First-principles data

Compound	Space group	Theory	Remark	Formation energy per atom [eV/atom]	observed
InPS4	I-4	r2SCAN	-	-0.52	-
BAlNP	Pmc21	r2SCAN+D3(BJ)	doubtful: it includes the strain energy of another functional's geometry	-0.71	-
ReSTe	P-6m2	TPSS	doubtful: it includes the strain energy of another functional's geometry	0.04	-
tetragonal V2MnFe	P4/mmm	r2SCAN	doubtful: it includes the strain energy of another functional's geometry	-0.07	-
cubic PtCu	Pm-3m	PET-OMat-S (machine-learned potential)	-	-0.10	-
monoclinic ordered Ga0.5Al0.5P	Cm	PET-MAD-S 1.6 (machine-learned potential)	-	-0.62	-
MgO	-	SevenNet-0 (machine-learned potential)	-	-2.73	formation enthalpy -601.7 kJ/mol, or -3.118 eV/atom (298 K, Kubaschewski thermochemical tables)
Ta2CSi	R-3m	SCAN	doubtful: it includes the strain energy of another functional's geometry	-0.33	-
trigonal In3GaAl2Sb6	P3m1	PET-OMat-S (machine-learned potential)	-	-0.11	-
orthorhombic Pd2Ge	Pnma	PBEsol	doubtful: it includes the strain energy of another functional's geometry	-0.54	-
orthorhombic Pb3S2Se	Cmcm	PET-OMAD-S (machine-learned potential)	-	-0.54	-
monoclinic ordered MoS0.75SeTe0.25	Cm	LDA	doubtful: it includes the strain energy of another functional's geometry	-0.75	-